* Sc4Rh7Si6 (No. 229): DFT-PBEsol density 7.06 g/cm^3, total density of states (TDOS) at EF 0.50 per eV per atom
* CoMoBr6 (No. 1): r2SCAN+U+rVV10 V/N 28.1 Å³ per atom
* rock-salt SrS (Fm-3m): DFT-r2SCAN density 3.60 g/cm^3, energy above the convex hull of competing phases -381 meV/atom, E_coh per atom 4.84 eV/atom [expt.: density = 3.643 g/cm³, cohesive energy = 4.72 eV per atom (heats of formation)]
* Cs2LiScCl6 (No. 164): r2SCAN+rVV10 V/N 27.4 Å³ per atom [expt.: Cs2LiScCl6 (R-3m): volume = 27.66 Å³/atom (diffraction)]
* Sr2FeO3 (No. 71): r2SCAN+U+rVV10 ΔEf -2.59 eV/atom
* half-Heusler LiMgSb: DFT-HSE06 calculated electronic band gap 1.66 eV
* ZnMn2O3 (No. 115): DFT-r2SCAN maximum local magnetic moment 3.87 μB, saturation magnetization 0.00 T, E(lowest non-FM order) − E(FM) -251 meV per magnetic atom
* Sc2ZnGe (Fm-3m): DFT-r2SCAN shear modulus 26 GPa, Young's modulus of elasticity 71 GPa